We ran B1WC on tetragonal HfOSe (P4/nmm, no. 129) and found that its calculated Eg (direct) is 1.827 eV. In the lab, unstrained In2S3 (β, I41/amd) shows a smallest direct gap of 2.03 eV (300 K, optical). When rhombohedral indium sulfide In₂S₃ (R3̄c, no. 167) ((112̄0)-plane biaxial strain: -1%) is calculated with LDA, the calculated Eg (direct) is 0.516 eV. When trigonal hafnium tin sulfide Hf₂Sn₃S₁₀ (P3̄m1, no. 164) (+5.4% shear deformation between [112̄0] and [0001]) is calculated with HSE06+D3(BJ), the calculated Eg (direct) is 2.455 eV. We ran LDA on tetragonal ordered AlAs₀.₂₅Sb₀.₇₅ (P4̄m2, no. 115) and found that its calculated Eg (direct) is 0.805 eV. When tetragonal Al₄PBiSb₂ (P4̄m2, no. 115) is calculated with LDA, the calculated Eg (direct) is 0.448 eV. We ran HSE06 on monoclinic Cs₂Ac₂SeS₃ (Pm, no. 6) (+1.6% strain along the [100] axis, no transverse cell relaxation) and found that its calculated Eg (direct) is 3.439 eV. When unstrained MgSe (zinc blende, F-43m) is measured, the band gap is 4.05 eV (300 K). When wurtzite MgSe (P6₃mc, no. 186) ((101̄0)-plane biaxial strain: +2.4%, cell clamped out of plane) is calculated with GW (G0W0 from r²SCAN), the calculated Eg (direct) is 4.273 eV. We ran GW (G0W0 from r²SCAN) on CaAl2As2 (R-3m) and found that its calculated Eg (direct) is 1.902 eV. When orthorhombic barium magnesium oxide BaMg₂O₃ (Immm, no. 71) is calculated with HSE06, the calculated Eg (direct) is 4.921 eV. When beta-Ge₃N₄ (P6₃/m, no. 176) ((101̄0)-plane biaxial strain: -3%) is calculated with HSE06, the calculated Eg (direct) is 3.912 eV. We ran HSE06 on rhombohedral lanthanum bismuth aluminum oxide LaBiAl₂O₆ (R3, no. 146) and found that its calculated Eg (direct) is 4.829 eV. We ran HSE06 on rhombohedral ordered Mg₀.₈Hg₀.₂Te (R3m, no. 160) and found that its calculated Eg (direct) is 1.539 eV and its orientationally averaged effective hole mass (harmonic average) is 0.290 m0. We ran HSE06+D3(BJ) on C4Te6 (P21/c) and found that its calculated Eg (direct) is 0.963 eV. We ran HSE06 on rhombohedral Cs₂PbS₂O₈ (R3̄m, no. 166) and found that its calculated Eg (direct) is 6.006 eV. We ran DD-r²SCANH on monoclinic Ca₂Cu₄Te₃Se (Cm, no. 8) (under an applied pressure of 6 GPa) and found that its calculated Eg (direct) is 1.836 eV. We ran MVS on CdHg2Se2Te (Cmc21) and found that its calculated Eg (direct) is 1.139 eV. When La2ZnPtO6 (R-3) is calculated with DD-r²SCANH, the calculated Eg (direct) is 3.884 eV. When CsYS2O8 (P-3m1) (on the lattice of CsScS2O8) is calculated with RS-DDH, the calculated Eg (direct) is 9.246 eV. We ran HSE06+D3 on orthorhombic S (C222₁, no. 20) ((001)-plane biaxial strain: +1.5%) and found that its calculated Eg (direct) is 2.994 eV, its total energy per atom referenced to zero strain is 0.198 meV per atom and its direction-averaged in-plane stress σip (positive for tension) is 0.150 GPa. When Ta2WO8 (Cm) is calculated with PBEsol (remark: doubtful: two programs disagree under PBEsol), the calculated Eg (direct) is 2.150 eV. When trigonal potassium lutetium selenide KLuSe₂ (P3̄m1, no. 164) is calculated with HSE06, the calculated Eg (direct) is 3.474 eV. Experimentally, unstrained SiO2 (P42/mnm) has an optical gap of 8.75 eV (single crystal, 290 K, optical absorption threshold). When stishovite (SiO₂) (uniaxial strain ∥ [100]: -1%) is calculated with SCAN, the calculated Eg (direct) is 6.540 eV. We ran MS-B86bl on CsY2TlSe4 (P-6m2) and found that its calculated Eg (direct) is 2.783 eV. When trigonal Ga₆Se₅S (P3m1, no. 156) (uniaxial strain ∥ [11̄00]: +2.4%) is calculated with HSE06+D3(BJ), the calculated Eg (direct) is 1.598 eV, the total energy per atom referenced to zero strain is 4.041 meV per atom and the applied uniaxial stress (σ > 0 for tension) is 2.326 GPa. We ran HSE06 on rhombohedral calcium lanthanum tantalum oxide Ca₂LaTaO₆ (R3̄, no. 148) ((0001)-plane biaxial strain: +1.6%, cell clamped out of plane) and found that its calculated Eg (direct) is 5.044 eV. When tetragonal copper gallium iodide CuGaI₄ (I4̄, no. 82) (under an applied pressure of 2 GPa) is calculated with ωB97X, the calculated Eg (direct) is 7.361 eV. When tetragonal lithium strontium silver oxide LiSr₂AgO₄ (P4/mmm, no. 123) is calculated with HSE06, the calculated Eg (direct) is 2.441 eV. We ran r2SCAN on AgTlGeF6 (P312) (-1.5% biaxial strain in the (0001) plane) and found that its calculated Eg (direct) is 3.558 eV. We ran HSE06 on tetragonal ordered Sr₀.₅Ca₀.₅Te (P4/mmm, no. 123) and found that its calculated Eg (direct) is 2.423 eV. We ran TASK on orthorhombic Sr₂GeO₄ (Ama2, no. 40) ((010)-plane biaxial strain: -2%) and found that its calculated Eg (direct) is 5.483 eV. When trigonal ordered Hf₀.₅Zr₀.₅S₂ (P3̄m1, no. 164) is calculated with LDA, the calculated Eg (direct) is 1.279 eV. We ran PBEsol on HgMg3Te4 (Amm2) and found that its calculated Eg (direct) is 0.906 eV.